Simulation summary

NiPtIr12 (space group P-1) by hybrid DFT (HSE06) => density of states within about 0.4 eV of the Fermi level 0.741 states/eV per atom
Hg₂Mg₄STe₅ (space group P3m1), at a pressure of 2 GPa by DFT (PBEsol) => density of states within about 0.4 eV of the Fermi level 0.297 states/eV per atom
Au₄V (space group C2/m) by v2-sregTM => density of states within about 0.4 eV of the Fermi level 0.571 states/eV per atom, largest spin moment on one atom 1.899 μB; vs measured: Au4V (I4/m): ordered moment 1 μB (for V, pulsed-field magnetization)
Zn₄Rh₈CdMgGe₂ (space group I4/mmm) by HISS => density of states within about 0.4 eV of the Fermi level 0.234 states/eV per atom
Cu₂Pd₈Fe (space group C2/m), +2% isotropic strain within the (001) plane by HISS => density of states within about 0.4 eV of the Fermi level 0.354 states/eV per atom, spin polarisation near the Fermi level -49.79 %, largest spin moment on one atom 3.659 μB
VTaSi₆C₈ (space group Pm), [100] axis strained uniaxially by -3% by optB88-vdW => density of states within about 0.4 eV of the Fermi level 0.244 states/eV per atom, spin polarisation near the Fermi level 3.74 %, largest spin moment on one atom 0.535 μB
Sc₂Y₃SiTe₅ (space group C2/m), -1.6% isotropic strain within the (010) plane by r2SCAN+D3(BJ) => density of states within about 0.4 eV of the Fermi level 0.276 states/eV per atom, energy relative to the unstrained cell 6.946 meV/atom, mean in-plane stress, positive in tension -2.517 GPa
InC₄S₂F₂ (space group P-1) by rMS-RPBEl => density of states within about 0.4 eV of the Fermi level 0.103 states/eV per atom
Pt6TeSe7 (space group Cm) by rVV10 => density of states within about 0.4 eV of the Fermi level 0.377 states/eV per atom
Mo2WAl3O12 (space group C2/m) by mTASK => density of states within about 0.4 eV of the Fermi level 0.149 states/eV per atom
VWO₄ (space group I4₁md), [100] axis strained uniaxially by +1.5% by DFT (PBEsol) => density of states within about 0.4 eV of the Fermi level 0.408 states/eV per atom, energy relative to the unstrained cell 2.760 meV/atom, uniaxial stress, positive in tension 6.163 GPa
CuNiLaNaAs₂ (space group P-6m2) by r2SCAN-L => density of states within about 0.4 eV of the Fermi level 0.533 states/eV per atom
Ni₁₂Pt₃Mn (space group P4/mmm) by WC => density of states within about 0.4 eV of the Fermi level 1.461 states/eV per atom, spin polarisation near the Fermi level -37.05 %, largest spin moment on one atom 3.206 μB
BiLa₄S₇ (space group P-4m2), at a pressure of 2 GPa by OFR2 => density of states within about 0.4 eV of the Fermi level 0.216 states/eV per atom
CuFeSi (space group Cmcm), at a pressure of 16 GPa by DFT (r2SCAN) => density of states within about 0.4 eV of the Fermi level 0.412 states/eV per atom, largest spin moment on one atom 2.160 μB
Pd₂PtFe₂Mn (space group P4mm) by HSE03 => density of states within about 0.4 eV of the Fermi level 0.421 states/eV per atom, largest spin moment on one atom 4.301 μB
Sn₃TiS₆Te₂ (space group P3m1) by r2SCAN-L => density of states within about 0.4 eV of the Fermi level 0.283 states/eV per atom
Zr3Ti3C2N4 (space group Pmm2), +2.4% uniaxial strain along [010] by SCAN => density of states within about 0.4 eV of the Fermi level 0.340 states/eV per atom
AlPd₆Hf (space group Cmmm), P4/mmm ordering by r2SCAN+SOC => density of states within about 0.4 eV of the Fermi level 0.418 states/eV per atom
Pt₇V₆ (space group R-3m) by AM05 => density of states within about 0.4 eV of the Fermi level 1.022 states/eV per atom, spin polarisation near the Fermi level 17.67 %, largest spin moment on one atom 1.817 μB
MnPtNi2N (space group P4/mmm), spins 120° spiral by DFT (LDA) => density of states within about 0.4 eV of the Fermi level 0.966 states/eV per atom, largest spin moment on one atom 2.612 μB, energy relative to the parallel start -54.02 meV per Mn atom
Ta2Sn3Te10 (space group P-3m1) by DFT (LDA) => density of states within about 0.4 eV of the Fermi level 0.602 states/eV per atom
IrMnLiO₆ (space group P-31c) by v2-sregTM (remark: doubtful: the average over energy may be far from the value at the Fermi level itself, and can even change the other way) => density of states within about 0.4 eV of the Fermi level 0.439 states/eV per atom
RhPdBaGe₂ (space group F222), at a pressure of 1.5 GPa by DFT (r2SCAN) => density of states within about 0.4 eV of the Fermi level 0.529 states/eV per atom